Simulation summary

Co3AsO8 in R-3m, at 20 GPa by r2SCAN-L (remark: doubtful: the average over energy may be far from the value at the Fermi level itself, and can even change the other way) → mean density of states in a window of roughly ±0.4 eV centred on EF 0.559 states/eV per atom
GdBaGe2 in Cmcm, #63 by r2SCAN → cell volume per atom 28.5 Å³ per atom
PtCoRuNb in Pmmm, #47, ε_biax = +1.5% in the (001) plane by PET-OMat-S (machine-learned potential) → ΔE vs. the undeformed cell 7.448 meV per atom, mean in-plane stress σ∥ (positive = tensile) 5.373 GPa
CdZnCaSeO6 in R3, #146 by r2SCAN → median of the energy distribution of optical transitions 9.441 eV
B2 iron monoaluminide, ε_biax = -0.8% in the (111) plane by HSE06 → theoretical electronic band gap 0.00 eV [experiment: unstrained FeAl (Pm-3m): band gap 0 eV (metallic, no gap)]
LaYTa2O8 in P2 by PBEsol → cell volume per atom 12.8 Å³ per atom
CoPdFe in Imm2 by MACE-MPA-0 (machine-learned potential) → cell volume per atom 13.1 Å³ per atom
MgSr2O2I2 in C2/m, #12 by HSE06 → smallest first-neighbour distance of magnesium 1.900 Å, distance from magnesium to the furthest atom in its first coordination sphere 1.900 Å
AlZnAgSc in F-43m, #216 by HSE12 → C44 63.21 GPa, Poisson's ratio (Voigt–Reuss–Hill average) 0.316, longitudinal sound velocity vl (polycrystalline) 4.973 km/s, transverse acoustic velocity vT in polycrystalline form 2.580 km/s, Debye temperature (elastic) 333.2 K
cubic perovskite VCaO3 by AM05+U → magnetic moment per atom 0.20 Bohr magnetons per atom
VMnInF6 in P-31c, #163 by r2SCAN → formation energy from the elements -2.78 eV per atom
MoZrGe4 in F222, #22, at the lattice parameters of TiMoGe4 by LDA → mean density of states in a window of roughly ±0.2 eV centred on EF 0.366 states/eV per atom
Cu3Ag2Ru in P3m1, #156, ε_biax = -1.2% in the (0001) plane by PBEsol → εzz (z normal to the (0001) plane) 0.890 %
ZrPt4STe9 in Cm, #8, at the lattice parameters of Hf4ZrSTe9 by HSE06 → theoretical electronic band gap 0.00 eV
K2ZrTaC6 in Fm-3m, on the lattice of K2ZrTaO6 by rSCAN → mean density of states in a window of roughly ±0.2 eV centred on EF 0.527 states/eV per atom
ZrTiSn2Se2 in P4mm by PET-MAD-S 1.6 (machine-learned potential) (remark: without LO-TO splitting) → highest-frequency Γ mode without LO–TO splitting 263 cm-1
NbPbCaNaO6 in F-43m, #216, at the lattice parameters of NaSrPbNbO6 by PBEsol → average electron effective mass 0.30 m_0
CsCdAs3O6 in R3 by PBEsol → G_VRH 11.58 GPa, E_Hill 30.19 GPa, C11 32.93 GPa, C12 17.64 GPa, C13 16.42 GPa
Na2MnF6 in P-31m, spins ferromagnetic by r2SCANh → magnetic moment per atom 0.33 Bohr magnetons per atom
RbPaF6 in Cmme by r2SCAN (remark: doubtful) → average electron effective mass 7.06 m_0
PdBa in Pnma, #62 by WC (remark: doubtful: it includes the strain energy of another functional's geometry) → formation energy from the elements -0.58 eV per atom
C6H11F6N2P in P21/c, #14 by r2SCAN+D3(BJ) → average electron effective mass 3.63 m_0
In3AlY4O12 in P-1, #2 by r2SCAN → formation energy from the elements -3.05 eV per atom
Pt4Zr2HfGe4 in Immm, #71 by r2SCAN → Debye temperature (elastic) 306.3 K